First-principles data

formula  symmetry  case  method  remark  result  measured
Ge2SbTe2  R3m  -  hybrid DFT (HSE06)  -  calculated band gap 0.36 eV  -
CuBO2  #119  -  a fit to the RPA's screening (on r2SCAN's bands)  -  inverse range of the screening 1.45 Å⁻¹  -
IrGaSi  Aea2  -  DFT (r2SCAN)  -  calculated band gap 0.34 eV  -
tungsten ditelluride (WTe2)  #194  -  HSE06+D3  without LO-TO splitting  highest zone-center phonon 264 cm-1  -
LiPt2Al4  R-3m  -  DFT (r2SCAN)  -  density 7.84 g/cm³; energy above competing phases -20 meV/atom; states at Fermi level 0.31 per eV per atom  -
InYNa2Se4  #13  -  DFT (r2SCAN)  -  volume 24.8 Å³/atom  -
In3PS3  #20  -  hybrid DFT (HSE06)  -  formation energy -0.55 eV/atom  -
AgPdCrO4  P4122  -  r2SCAN+U  -  magnetic moment 0.00 μB/atom  -
Os4MgSc5  #166  -  DFT (r2SCAN)  -  formation energy -0.35 eV/atom  -
Ir2YO6  #162  -  hybrid DFT (HSE06)  -  calculated band gap 0.81 eV  -
Ge2SeS  R3m  -  hybrid DFT (HSE06)  -  calculated band gap 0.66 eV  Ge2SeS (alloy, Pnma): band gap = 1.38 eV (polarised absorption and photoreflectance)
WZnN2  #194  -  hybrid DFT (HSE06)  -  density 10.11 g/cm³; energy above competing phases 95 meV/atom  -
B3O2F5  P21/c  -  DFT (r2SCAN)  -  bulk modulus 20 GPa  -
Os12GeSi11  #143  -  r2SCAN, Reuss's bound at 300 K  -  Reuss bulk modulus at 300 K by r2SCAN 216.7 GPa  -
Al4Mn5CdAs4Se6  #160  -  DFT (r2SCAN)  -  magnetic moment 0.00 μB/atom  -
tantalum disilicide (TaSi2)  #139  -  DFT (r2SCAN)  -  shear modulus 154 GPa; Young's modulus 364 GPa  TaSi2 (P6222): Young's modulus = 337 GPa (293 K); TaSi2 (P6422): shear modulus = 151 GPa (295 K, resonant ultrasound spectroscopy)
Zr2OsPtSb2  P21/m  -  DFT (r2SCAN)  -  formation energy -0.63 eV/atom  -
YAl(BO3)2  R-3  -  DD-r2SCANH with spin-orbit coupling  -  calculated band gap 9.24 eV  -
PtTe3  Ia-3d  -  r2SCAN+rVV10  -  density 9.35 g/cm³; energy above competing phases 60 meV/atom; cohesive energy 3.67 eV/atom; states at Fermi level 0.54 per eV per atom  -
(0001)-oriented Bi2SrO4 surface  #166  -  r2SCAN+rVV10  -  surface energy 0.15 J/m2  -
Pd3Ca2Li  #166  -  DFT (r2SCAN)  -  density 6.04 g/cm³; energy above competing phases -11 meV/atom; cohesive energy 3.65 eV/atom; states at Fermi level 0.38 per eV per atom  -
tungsten dinitride (WN2)  #227  -  hybrid DFT (HSE06)  -  volume 25.4 Å³/atom  WN2 (R-3m): volume = 13.18 Å³/atom (diffraction)
LiHf2Co2CuSn2  R3m  temperature: 300, bands: hse06, carriers: holes, doping: 19  strained cells' stresses (r2SCAN)  -  longitudinal modulus, as AMSET was given it 230 GPa  -
(40-1)-oriented Sn2HfS4 surface  #12  -  r2SCAN+rVV10  -  surface energy 0.22 J/m2  -